Calculated properties

| Compound | Space group | Case | Functional | Remark | Result | measured |
|---|---|---|---|---|---|---|
| BaPt3Cu2 | P6/mmm | - | PBEsol | - | density of states within about 0.4 eV of the Fermi energy 0.515 states/eV per atom | - |
| rhombohedral graphite (C) | R-3m | S substituting for C, 1 in 50 | PET-OMat-S (machine-learned potential) | doubtful: it includes the strain energy of another functional's geometry | ΔE_sub 3.56 eV | - |
| K3InBr4 (potassium indium bromide) | I4/mmm, no. 139 | (100) facet, 6.5 Å slab | r2SCAN | - | computed E_g 3.54 eV | - |
| wurtzite InP | P63mc | Li substituting for In, 1 in 18 | PBEsol | - | computed largest energy gap near the Fermi level 0.753 eV; computed gap between the highest occupied and lowest unoccupied levels 0.000 eV | InP (P63mc): band gap = 1.42 eV (nanostructure, 300 K, photoluminescence) |
| Y-Sc-Cu compound YScCu | - | slab model of the (110) surface, around 12 Å in thickness, indices relative to the ordered structure's axes, outermost Cu exchanged for Zn | PBEsol | - | computed E_g 0.00 eV | - |
| Rh2Al5 | P63/mmc | Cd substituting for Al (next to 6 Al and 6 Rh), 1 in 20 | r2SCAN | - | density of states within about 0.4 eV of the Fermi energy 0.234 states/eV per atom | - |
| Ta-Au-Al compound Ta2AuAl | P4mm, no. 99 | (110) facet, 4.0 Å slab | HSEsol | - | computed E_g 0.00 eV | - |
| TaV2Si6 (tantalum vanadium silicide) | C222, no. 21 | (001) facet, 6.4 Å slab | HSE06 | - | density of states within about 0.2 eV of the Fermi energy 0.516 states/eV per atom | - |
| Mn-Fe-Pt compound MnFe2Pt8 | C2/m, no. 12 | (100) facet, 13.3 Å slab | MACE-MPA-0 (machine-learned potential) | - | surface formation energy 2.14 J/m^2 | - |
| N2S3Cl2 | P2_1, no. 4 | ultrathin sheet, 3L | vdW-DF-cx | doubtful | E_vac − E_CBM 4.35 eV | - |
| TaW3S2Se6 | P-6m2, no. 187 | Sb at the Se position (site 2 of 3), Sb doping level: 16.7% | r2SCAN+D3(BJ) | - | a 3.295 Å; c lattice constant 26.26 Å; average bond length at the dopant site (3 nearest neighbors) 2.859 Å; volume change per atom 1.642 % | - |
| MoInO4 (molybdenum indium oxide) | I4_1md, no. 109 | - | r2SCAN | - | volume 12.1 Å^3/atom | - |
| Sr2NH | Fd-3m, no. 227 | - | r2SCAN | - | volume 19.7 Å^3/atom | - |
| CsK4CuO2Se | P4/mmm, no. 123 | N at the O position, substituted fraction x = 1/8 | r2SCAN | - | computed largest energy gap near the Fermi level 0.818 eV; computed gap between the highest occupied and lowest unoccupied levels 0.000 eV | - |
| L12 PdCu3 | Pm-3m | - | r2SCAN | - | density of states within about 0.4 eV of the Fermi energy 0.353 states/eV per atom | - |
| Pt-Ag compound Pt2Ag3 | P4_2/m, no. 84 | - | HSE06 | doubtful: it includes the strain energy of another functional's geometry | enthalpy of formation -0.01 eV per atom | - |